Simulation summary

Sr2FeTaO6 in P21/c
functional: r2SCAN+U
mean atomic volume: 12.5 Å³/atom
expt.: volume = 12.57 Å³/atom (diffraction)

Cu2ZnSiTe2S2 in Fmm2
functional: DFT-r2SCAN
mean atomic volume: 22.0 Å³/atom

galena (PbS)
functional: rev-vdW-DF2
mean atomic volume: 26.6 Å³/atom
expt.: volume = 26.06 Å³/atom (250 K, diffraction)

Cu2HgSnSeS3 in Cm
functional: HSE06+D3
mean atomic volume: 21.4 Å³/atom